## BaMg2Si2O7 (Pnma, #62)
HSE06 results
calculated band-gap energy: 6.09 eV

## radium erbium protactinium oxide Ra2ErPaO6 (C2/m, #12)
r2SCAN+rVV10 results
remark: 4f levels left out
calculated band-gap energy: 3.86 eV

## RuTe2 (Pa-3)
r²SCAN results
calculated band-gap energy: 0.30 eV
experiment: band gap 0.39 eV (single crystal, optical absorption)

## PtSiP4 (P21/c, #14)
r²SCAN results
calculated band-gap energy: 0.14 eV

## magnesium ruthenium oxide MgRu2O8 (P1, #1)
HSE06 results
calculated band-gap energy: 0.59 eV

## sulvanite Cu3VS4 (P-43m, #215)
r2SCAN+rVV10 results
calculated band-gap energy: 1.19 eV
experiment: optical gap 1.3 eV (at an unstated temperature, by infrared absorption)

## CsNaY3(O2)F9 (P1, #1)
HSE06 results
calculated band-gap energy: 6.70 eV

## rhenium aluminum silicide ReAlSi (I4mm, #107)
DD-r2SCANH with spin-orbit coupling results
calculated band-gap energy: 0.54 eV